With SevenNet-0 (machine-learned potential), we obtain for AuCo4NiSn2 (space group Amm2) a cell volume per atom of 14.3 Å3/atom.

With r2SCAN meta-GGA, we obtain for CaCoSb2 (space group P4/nmm) (at 8 GPa) a cell volume per atom of 20.8 Å3/atom.

Calculations on YBO2Se (space group #36) (uniaxially strained by -1.2% along [010]) with DFT (PBEsol) yield a cell volume per atom of 18.9 Å3/atom.

Calculations on R-Nb2O5 (uniaxially strained by +2.4% along [001]) with DFT-LDA yield a cell volume per atom of 14.2 Å3/atom. Experimentally, unstrained Nb2O5 (C2/m) has a volume of 14.64 Å³/atom (diffraction).

With r2SCAN meta-GGA, we obtain for BeCu2ZrS4 (space group #40) a cell volume per atom of 17.7 Å3/atom.

Calculations on SnGe2Si3N8 (space group #6) with r2SCAN meta-GGA yield a cell volume per atom of 12.0 Å3/atom.

With PET-OMAD-S (machine-learned potential), we obtain for NbVO5 (space group #129) (uniaxially strained by +2% along [001]) a cell volume per atom of 13.6 Å3/atom.

Calculations on Lu4Sn3PbO14 (space group #166) with r2SCAN meta-GGA yield a cell volume per atom of 12.7 Å3/atom.

Calculations on Be2Zn2STe3 (space group #25) with MACE-MPA-0 (machine-learned potential) yield a cell volume per atom of 23.9 Å3/atom.

Calculations on B6P5Sb (space group #8) with DFT (PBEsol) yield a cell volume per atom of 12.5 Å3/atom.

With SevenNet-0 (machine-learned potential), we obtain for FeTi2Ge2 (space group #127) a cell volume per atom of 14.8 Å3/atom.

Calculations on ZnSnO3 (space group #127) with MACE-MPA-0 (machine-learned potential) yield a cell volume per atom of 12.2 Å3/atom.

Calculations on HfCo2Ni2In3 (space group #115) with r2SCAN meta-GGA yield a cell volume per atom of 15.4 Å3/atom.

With PET-MAD-S 1.6 (machine-learned potential), we obtain for matlockite-type BaFI a cell volume per atom of 29.2 Å3/atom. In experiments on it, the volume is 28.74 Å³/atom (diffraction).

With HSE06 hybrid DFT, we obtain for Mg4Sn2S3Se3 (space group #8) a cell volume per atom of 21.6 Å3/atom.

Calculations on PdNb2Se6 (space group #12) (ε_biax = +0.75% in the (100) plane) with rev-vdW-DF2 yield a cell volume per atom of 21.7 Å3/atom.